Computed values

crystal & space group & case & method & remark & result & observed \\
\hline
KCaCl3 (potassium calcium trichloride) & Cmcm & - & LDA & - & calculated maximum gap around the Fermi energy 5.008 eV; calculated energy gap between occupied and unoccupied states 5.008 eV & - \\
YTlSSe & P63mc & P_S, substitution level 1/8 & LC-ωPBE & doubtful & calculated maximum gap around the Fermi energy 4.456 eV; cell spin magnetic moment 1 μ_B; largest local spin magnetic moment μ_spin 0.554 μ_B & - \\
BaCaZnS3 & Cmcm & neutral S_i, 36 atoms/cell & LDA & - & calculated maximum gap around the Fermi energy 1.421 eV; calculated energy gap between occupied and unoccupied states 1.421 eV & - \\
PdTl2Br2Cl4 & I4/mmm & - & DD-r2SCANH & - & calculated maximum gap around the Fermi energy 1.646 eV; calculated energy gap between occupied and unoccupied states 1.646 eV & - \\
La3YSc2O9 & Cm & neutral V_Sc (4-fold site), 45 atoms/cell & r2SCAN+rVV10 & - & calculated maximum gap around the Fermi energy 2.803 eV; calculated energy gap between occupied and unoccupied states 0.805 eV & - \\
HgAl2S4 & I-4 & - & HSE12s & - & calculated maximum gap around the Fermi energy 3.207 eV; calculated energy gap between occupied and unoccupied states 3.207 eV & - \\
MgZn3S4 & P3m1 & - & r2SCAN+D4 & - & calculated maximum gap around the Fermi energy 2.834 eV; calculated energy gap between occupied and unoccupied states 2.834 eV & Zn0.75Mg0.25S (alloy, P63mc): band gap = 3.95 eV (film, 300 K, optical transmission) \\
ScSbTe & I4/mmm & Se_Te, substitution level 1/10 & PBE0 & doubtful & calculated maximum gap around the Fermi energy 0.448 eV; calculated energy gap between occupied and unoccupied states 0.448 eV & - \\
MgV2O6 (magnesium metavanadate) & C2/m & - & HSE06 & doubtful: a label or description may not fit the structure that was computed & calculated maximum gap around the Fermi energy 4.162 eV; calculated energy gap between occupied and unoccupied states 4.162 eV & - \\
BeAg2GeO4 & I-4 & - & PBEsol & - & calculated maximum gap around the Fermi energy 0.440 eV; calculated energy gap between occupied and unoccupied states 0.440 eV & - \\
NaIn2GaI4 & P2/m & neutral V_Na, 32 atoms/cell & WC & - & calculated maximum gap around the Fermi energy 1.094 eV; calculated energy gap between occupied and unoccupied states 0.000 eV & - \\
alpha-SrCN2 & Pnma & Ba substituting for Sr, 1 in 8 & r2SCAN+rVV10+SOC & - & calculated maximum gap around the Fermi energy 3.744 eV; calculated energy gap between occupied and unoccupied states 3.744 eV & - \\
Pb5Sn2Se2Te5 & Cm & Ga_Pb (site 5 of 5), substitution level 1/15 & r²SCAN & - & calculated maximum gap around the Fermi energy 0.398 eV; calculated energy gap between occupied and unoccupied states 0.000 eV & - \\
SnSi4 & Cm & - & HISS & - & calculated maximum gap around the Fermi energy 0.755 eV; calculated energy gap between occupied and unoccupied states 0.755 eV & - \\
beta-MgMoO4 & C2/m & - & EV93 & - & calculated maximum gap around the Fermi energy 4.009 eV; calculated energy gap between occupied and unoccupied states 4.009 eV & band gap = 4.97 eV (single crystal, optical absorption edge) \\
CsBiNb2O7 & Pmc21 & - & PBEsol & - & calculated maximum gap around the Fermi energy 2.556 eV; calculated energy gap between occupied and unoccupied states 2.556 eV & - \\